Calculated properties

At the PBE level, monoclinic Ti₃VO₈ (No. 8) (+1% biaxial strain parallel to (001)) (remark: doubtful: the gap is so narrow that the bands may be crossed or inverted) shows a calculated energy band gap of 0.14 eV. Experimentally, CdS (F-43m) has a band gap of 2.4 eV (sphalerite). According to r2SCAN+D3(BJ), zinc-blende CdS (No. 216) has a calculated energy band gap of 1.55 eV. At the revPBE level, monoclinic ScGa₂AlN₄ (No. 6) (+1% [010] uniaxial strain) shows a calculated energy band gap of 2.72 eV. At the HSE06@PBE level, Al4TeSe2S (P3) (+2% biaxial strain in the (0001) plane) shows a calculated energy band gap of 1.65 eV. According to PBEsol, cubic SnAg₂Cu (No. 225) (under an applied pressure of 12 GPa) has a calculated energy band gap of 0.00 eV. According to LDA, LiPt4Au2Cd (Pmmm) (+2.4% biaxial strain in the (001) plane, other dimensions held) has a calculated energy band gap of 0.00 eV. As measured, SnSSe (alloy, P-3m1) has a band gap of 1.59 eV (nanostructure, diffuse reflectance). According to GLLB-SC, Janus SnSSe (No. 156) (-1.6% biaxial strain parallel to (0001)) has a calculated energy band gap of 1.42 eV. At the LDA level, trigonal B₂AlP₃ (No. 156) shows a calculated energy band gap of 0.00 eV. Experimentally, PbO (P4/nmm) has a band gap of 1.9 eV (tetragonal, indirect). At the rev-vdW-DF2 level, PbO (P4/nmm) shows a calculated energy band gap of 1.65 eV. According to PW91, trigonal PbHg₅Se₆ (No. 156) has a calculated energy band gap of 0.00 eV. At the PBE level, Sc2InN3 (Immm) shows a calculated energy band gap of 1.13 eV. At the HSE06@PBE level, monoclinic TaNb₂AsO₁₀ (No. 6) (under an applied pressure of 12 GPa) shows a calculated energy band gap of 2.07 eV. At the HSE06@PBE level, hexagonal ordered Hg₀.₅Zn₀.₅S (No. 186) shows a calculated energy band gap of 1.36 eV. According to LAK, cubic CoNi₃W₈ (No. 221) has a calculated energy band gap of 0.00 eV. According to r2SCAN, orthorhombic Ti₅TaO₁₀ (No. 38) has a calculated energy band gap of 0.00 eV. When unstrained CsCl (CsCl type, Pm-3m) is measured, the band gap is 8.3 eV (mostly low-temperature values). According to revPBE+D3, rock-salt CsCl (No. 225) (+2% strain along [110], no Poisson relaxation) has a calculated energy band gap of 4.92 eV. In the lab, LiO (P63/mmc) shows an optical gap of 3.0 eV (powder, 295 K, UV/Vis diffuse reflectance). According to HSE06+D3(BJ), tetragonal LiO (No. 131) has a calculated energy band gap of 0.00 eV. According to HSEsol, cubic BaSrHfSnO₆ (No. 216) has a calculated energy band gap of 5.70 eV. According to LDA (VWN), orthorhombic CoZrH₃ (No. 63) (ferromagnetic) has a calculated energy band gap of 0.00 eV. At the PBEsol level, orthorhombic ordered Ta₀.₂₅Nb₀.₇₅O₂ (No. 65) (+0.5% [001] uniaxial strain) shows a calculated energy band gap of 0.00 eV. In the lab, AlN (2H, P63mc) shows a band gap of 6.2 eV (direct). According to HSEsol, hexagonal AlN (No. 194) has a calculated energy band gap of 6.19 eV. According to PBE+U, rhombohedral SnZnO₂ (No. 166) (under an applied pressure of 12 GPa) has a calculated energy band gap of 0.00 eV. According to HSE03, CSi2O6 (C2) has a calculated energy band gap of 8.08 eV. According to SCAN, tetragonal MgLu₂O₄ (No. 139) has a calculated energy band gap of 3.80 eV.